First-principles data

PET-MAD-S 1.6 (machine-learned potential) predicts that tetragonal Cu$_{2}$Ca (I4/mmm) has a lowest zone-centre optic mode frequency (negative when imaginary) of 132.5 1/cm. DFT (PBE) gives InAlN2 (P3m1) (-0.8% biaxial strain in the (0001) plane) a strain energy per atom of 1.876 meV atom⁻¹ and a ⟨σ$_{∥}$⟩ (tension positive) of -2.521 GPa. DFT (PBEsol) predicts that cubic ZnMg$_{3}$O$_{4}$ (Pm$\bar{3}$m) (-1% biaxial strain parallel to (001)) has a Hill shear modulus of 114.4 GPa, an E$_{VRH}$ of 281.6 GPa, a strain energy per atom of 2.184 meV atom⁻¹, a ⟨σ$_{∥}$⟩ (tension positive) of -3.188 GPa and a Poisson's ratio (Voigt–Reuss–Hill average) of 0.231. BLYP gives wurtzite AlN (P63mc) a volume per atom of 11.0 Å3/atom. Measurements on it find a volume of 10.43 Å³/atom (diffraction). DFT (PBEsol) predicts that kotulskite (PdTe) (P6$_{3}$/mmc) has a density of states within about 0.2 eV of the Fermi energy of 0.499 states/eV per atom, a Fermi-surface average of v$_{F}$ of 5.886 10⁵ m/s, a polarization-averaged intraband plasma energy of 5.911 eV, a free-carrier plasma energy in the ab plane of 5.399 eV, a ħω_p,c of 6.820 eV and an orientation-averaged ρλ product of 9.372 10⁻¹⁶ Ω m². DFT (r2SCAN) gives hexagonal Al$_{2}$RhTi (P$\bar{6}$m2) an orientation-averaged ρλ product of 9.880 10⁻¹⁶ Ω m², a ρ$_{0λ}$ within the basal plane of 8.284 10⁻¹⁶ Ω m², a c-axis resistivity scaling figure of merit (ρ$_{0λ}$) of 16.08 10⁻¹⁶ Ω m², a Poisson's ratio (Voigt–Reuss–Hill average) of 0.264, an isotropic aggregate V$_{P}$ of 6.597 km s⁻¹ and a v$_{t}$ (polycrystal) of 3.734 km s⁻¹. DFT (PBEsol) predicts that tetragonal Al$_{4}$CuRu (I422) (remark: without LO-TO splitting) has a highest Γ-point phonon frequency of 367 1/cm. PET-OMAD-S (machine-learned potential) gives rhombohedral AgLi (R$\bar{3}$m) a Poisson's ratio (Voigt–Reuss–Hill average) of 0.363, an isotropic aggregate V$_{P}$ of 3.254 km s⁻¹, a v$_{t}$ (polycrystal) of 1.510 km s⁻¹ and an elastic-constant Debye temperature T$_{D}$ of 205.3 K. PBEsol on HSE06 bands + spin-orbit coupling gives zinc-blende InP (F$\bar{4}$3m) (ε_[110] = -2.4%, uniaxial) a 300 K electron mobility averaged over x, y and z of 3624 cm² V⁻¹ s⁻¹, an electron mobility along the stress direction at 300 K of 3519 cm² V⁻¹ s⁻¹, an electron mobility μ$_{e}$ at 300 K averaged over directions normal to the stress axis of 3676 cm² V⁻¹ s⁻¹, a directionally averaged hole mobility at 300 K of 363.7 cm² V⁻¹ s⁻¹, a hole mobility along the stress direction at 300 K of 780.6 cm² V⁻¹ s⁻¹ and a μ$_{p}$ (⊥ stress, avg., 300 K) of 155.3 cm² V⁻¹ s⁻¹. When InP (cubic, -43m, F-43m) is measured, the electron mobility is 4600 cm²/(V s) (300 K, undoped). When unstrained InP (F-43m) is measured, the hole mobility is 150 cm²/(V s) (low-field). PET-MAD-S 1.6 (machine-learned potential) predicts that trigonal Al$_{2}$AgTi (P3m1) has an enthalpy of formation of -0.04 eV atom⁻¹. DFT (PBEsol) predicts that trigonal WTiN (P3m1) (remark: without LO-TO splitting) has a highest Γ-point phonon frequency of 612 1/cm. PET-OMAD-S (machine-learned potential) predicts that rhombohedral AlScN$_{2}$ (R$\bar{3}$m) has a C$_{44}$ of 129.4 GPa, a Poisson's ratio (Voigt–Reuss–Hill average) of 0.232, an isotropic aggregate V$_{P}$ of 9.950 km s⁻¹, a v$_{t}$ (polycrystal) of 5.881 km s⁻¹ and an elastic-constant Debye temperature T$_{D}$ of 908.6 K.